Calculated properties

MACE-MPA-0 (machine-learned potential) predicts that hexagonal HfO [P-62m, No. 189] (uniaxial [11-20] strain of -3%) has a strain energy per atom of 2.810 meV atom⁻¹ and an applied uniaxial stress (σ > 0 for tension) of -2.309 GPa.
N12 gives triclinic C4H5IN2O [P-1, No. 2] (-1.5% (010) biaxial strain) (remark: doubtful) a conduction-band effective mass of 1.60 mₑ.
r²SCAN gives Nb3Cu [Cmmm] a density of 8.623 g/cc, a ⟨dNN⟩ of 2.708 Å, a unit-cell parameter a of 3.452 Å, a lattice parameter b of 4.261 Å, a cell length c of 8.962 Å and a ⟨d⟩ from the Nb site to its 14 NNs of 2.994 Å.
GGA-PBEsol gives Pd2AuTe6 [P-31m] (+1.2% biaxial strain in the (0001) plane) an atomic volume of 24.6 Å3/atom.
r²SCAN predicts that monoclinic MgSiO3 [P21/c, No. 14] (+2% (100) biaxial strain) has a conduction-band effective mass of 0.44 mₑ.
GGA-PBEsol gives rhombohedral WIn6O12 [R-3, No. 148] an atomic volume of 12.4 Å3/atom. Measurements on WIn6O12 (R-3) find a volume of 12.19 Å³/atom (diffraction).
r²SCAN predicts that monoclinic BaSbO3 [C2/m, No. 12] has a calculated electronic band gap of 0.91 eV. In the lab, BaSbO3 (breathing-distorted cubic perovskite, Fm-3m) shows a smallest direct gap of 2.54 eV (powder, 300 K, diffuse reflectance spectroscopy).
GGA-PBEsol gives trigonal PbGeSeO6 [P312, No. 149] a Debye temperature from elastic wave velocities of 412.6 K.